First-principles data

- Ga8P5N2Sb (R3m): PET-OMAD-S (machine-learned potential) GH 36.95 GPa, Hill Young's modulus EH 96.74 GPa, elastic modulus C11 131.1 GPa, elastic modulus C12 64.01 GPa, elastic modulus C13 49.51 GPa, elastic modulus C33 174.4 GPa
- GeSi2 (Cm), uniaxial strain ε = +0.75% along [001]: GGA-PBE calculated minimum direct band gap 0.475 eV
- fcc copper: PET-OMAD-S (machine-learned potential) volume per atom 11 Å³/atom; vs expt.: volume = 11.49 Å³/atom (180 K, diffraction)
- Sc3TiAl2O9 (P4/mmm): GGA-PBE (remark: doubtful) average DOS within approximately ±0.4 eV of the Fermi level 0.221 states/eV per atom
- TiMoS4 (P-6m2), +1.5% equibiaxial strain in (0001): r²SCAN+D3(BJ) strain perpendicular to the (0001) plane -0.538 %
- Ga2TeSe, sheet, +1% uniaxial strain in its plane, at right angles to a shortest lattice vector: SevenNet-l3i5+D3(BJ) (machine-learned potential) (remark: without LO-TO splitting) maximum zone-center phonon frequency (no LO-TO splitting) 261 cm-1
- ordered PbS0.375Se0.625 (Pm), -1.6% equibiaxial strain in (001): mBJ calculated electronic band gap 0.8 eV
- CoCu (I4_1/amd): GGA-PBEsol magnetization M 0.8 μB per atom
- ordered Sn0.125Si0.375Ge0.5 (P-43m), -1% equibiaxial strain in (001): GGA-PBEsol ρ 4.537 g/cm³, average distance from each atom to its closest neighbor 2.431 Å, shortest Ge–neighbor distance in the first coordination shell 2.411 Å, maximum first-shell bond length around germanium 2.563 Å, strain perpendicular to the (001) plane 0.811 %
- AuScGa2 (Fm-3m): PET-MAD-S 1.6 (machine-learned potential) enthalpy of formation -0.3 eV/atom
- Fe3Co3Si2 (R3m), -4.5% equibiaxial strain in (0001): GGA-PBEsol a 3.756 Å, cell length c 19.98 Å, ρ 8.174 g/cm³, average distance from each atom to its closest neighbor 2.314 Å, shortest Si–neighbor distance in the first coordination shell 2.302 Å, maximum first-shell bond length around silicon 2.534 Å
- face-centered cubic platinum: GGA-PBE elastic modulus C44 63.69 GPa; vs expt.: C44 = 76.5 GPa (single crystal, 300 K)
- WMoS4 (P-6m2), -3% biaxial strain in the (0001) plane: GW (G₀W₀@PBE) calculated electronic band gap 1.4 eV; vs expt.: unstrained WMoS4 (alloy, P63/mmc): band gap = 1.4 eV (photoluminescence at ambient conditions)
- AuNaTe4 (P2/c), at 2 gigapascals: r2SCAN meta-GGA calculated electronic band gap 0.5 eV
- ordered Sc0.4In0.4Al0.2N (R3m), +2.4% equibiaxial strain in (0001): DFT-LDA volume per atom 11 Å³/atom
- scandium aluminate (ScAlO3) (C2/m), using the ScGaO3 cell parameters: GGA-PBEsol average distance from each atom to its closest neighbor 1.852 Å, mean bond length between the Al site and its 4 nearest neighbours 1.809 Å